{"formula": "Ga4Al3Sb7", "sg": "Cm", "case": "Te substituting for Sb (site 1 of 7), 1 in 21", "xc": "MACE-MPA-0 (machine-learned potential)", "substitution energy [eV]": -0.19}
{"formula": "GaAlSbAs", "sg": "R3m, no. 160", "case": "neutral antisite Al on the Ga sublattice (Al_Ga), supercell size: 28 atoms", "xc": "HSE06@PBE", "calculated widest gap near the Fermi level [eV]": 1.005, "calculated gap between filled and empty levels [eV]": 1.005}
{"formula": "LiAl3", "case": "(100) film, thickness ≈ 10 Å, In substituted for the outermost Al", "xc": "DFT (LDA)", "calculated band gap [eV]": 0.00}
{"formula": "Sn3Si4Ge", "sg": "R3, no. 146", "xc": "DFT-r2SCAN", "volume [Å³/atom]": 23.3}
{"formula": "Ti2Mo2CN", "sg": "I-4m2, no. 119", "xc": "DFT-PBEsol", "density of states within about 0.2 eV of the Fermi level [states/eV per atom]": 0.797}
{"formula": "β-GaS", "case": "sheet, 4-layer slab", "xc": "PBE+D3(BJ)", "electron effective mass [m_e]": 0.49}
{"formula": "Ga2NAs (11-20) surface", "sg": "R3m, no. 160", "case": "film thickness 3.6 Å", "xc": "PET-MAD-S 1.6 (machine-learned potential)", "surface energy [J/m2]": 0.22}
{"formula": "MoCoSi", "sg": "F-43m", "case": "(110) surface, 5.9 Å film", "xc": "DFT-r2SCAN", "magnetic moment [μB/atom]": 0.00}
{"formula": "ZnSnO3", "sg": "C2/m, no. 12", "case": "Sb on the Zn site (Sb_Zn), sublattice concentration 1/6", "xc": "DFT-PBE", "calculated widest gap near the Fermi level [eV]": 1.489, "calculated gap between filled and empty levels [eV]": 0.000, "expt.": "undoped ZnSnO3 (R-3): optical gap = 3.7 eV (at an unstated temperature, by optical absorption)"}
{"formula": "baddeleyite-type NbNO (001) surface", "sg": "P2_1/c, no. 14", "case": "film thickness 5.1 Å", "xc": "DFT-PBE", "electron affinity [eV]": 5.07}
{"formula": "AuCuSn2 (11-20) surface", "sg": "P-3m1, no. 164", "case": "film thickness 6.5 Å", "xc": "DFT-PBE", "density of states within about 0.2 eV of the Fermi level [states/eV per atom]": 0.589}
{"formula": "Fe5PtNi4", "sg": "P4/mmm, no. 123", "xc": "DFT-PBEsol", "formation energy [eV/atom]": -0.05}